Calculated properties

Calculations on 2H-GaP (at 6 GPa) with r²SCAN yield a volume of 19.1 Å³ per atom. In the lab, GaP (F-43m) at ambient pressure shows a volume of 20.24 Å³/atom (diffraction). Calculations on GaCdPTe (R3m) with PET-OMAD-S (machine-learned potential) (remark: without LO-TO splitting) yield a highest zone-center phonon of 307 cm⁻¹. Calculations on ordered BaNa2SnSe0.5S2.5Te (Cm) with PET-OMat-S+D3(BJ) (machine-learned potential) yield a formation energy of -1.19 eV per atom. Calculations on intermetallic HfTiRhCu3 (P4mm) with r²SCAN yield a density of 10.01 g/cm³, a mean distance to the nearest neighbour of 2.621 Å, a lattice constant a of 3.247 Å, a lattice constant c of 8.182 Å and a mean distance from the Cu site to its first shell of neighbours of 2.737 Å. Calculations on ordered Hg0.5Mg0.5Se (R3m) with vdW-DF yield a volume of 30.2 Å³ per atom. With r²SCAN, we obtain for intermetallic PtPd2Zn6 (C2/m) a shortest distance from Pd to its first shell of neighbours of 2.557 Å and a longest distance from Pd to its first shell of neighbours of 2.889 Å. With vdW-DF, we obtain for Zr4B2SbS (P-6m2) a density of states within about 0.2 eV of the Fermi level of 0.422 states/eV per atom. With DFT-LDA, we obtain for KBaP (potassium barium phosphide) (F-43m) (-2.4% (110) biaxial strain) a computed band gap of 1.15 eV. With GGA-PBEsol, we obtain for intermetallic FeNi5 (Cmmm) (at the lattice parameters of FePd5) a density of states within about 0.2 eV of the Fermi level of 1.275 states/eV per atom, a spin polarisation near the Fermi level of -68.94 %, a largest spin moment on one atom of 3.101 μB, a magnetocrystalline anisotropy (positive for an easy axis) of -0.011 meV/atom, a magnetocrystalline anisotropy per volume (positive for an easy axis) of -0.120 MJ/m³ and an orbital moment of the most magnetic element of 0.073 μB. Calculations on NbCo2Sb (niobium cobalt antimonide) (Fm-3m) with r²SCAN yield a volume of 14.7 Å³ per atom. With r2SCAN+D3(BJ), we obtain for TaNbSe (tantalum niobium selenide) (P4mm) a formation energy of -0.58 eV per atom. Calculations on hcp Ru (P63/mmc) (-0.8% biaxial strain in the (0001) plane) with sX-LDA yield a density of states within about 0.2 eV of the Fermi level of 0.642 states/eV per atom and a mean Fermi velocity of 9.167 10⁵ m/s. Calculations on intermetallic Sc3TiPd12 (P-3m1) with GGA-PBEsol yield a lowest optical phonon at the zone centre (negative if imaginary) of 53.20 cm⁻¹. Calculations on ordered Mg0.8Zn0.2S (R-3m) with HSE yield a computed band gap of 2.87 eV. Calculations on GdF3 (gadolinium fluoride) (P6_3/m) with PET-OMat-S+D3(BJ) (machine-learned potential) yield a volume of 14.3 Å³ per atom. Calculations on intermetallic Ru2Co2Ni (I4mm) with MGGAC (remark: doubtful) yield a magnetic moment of 1.00 μB per atom.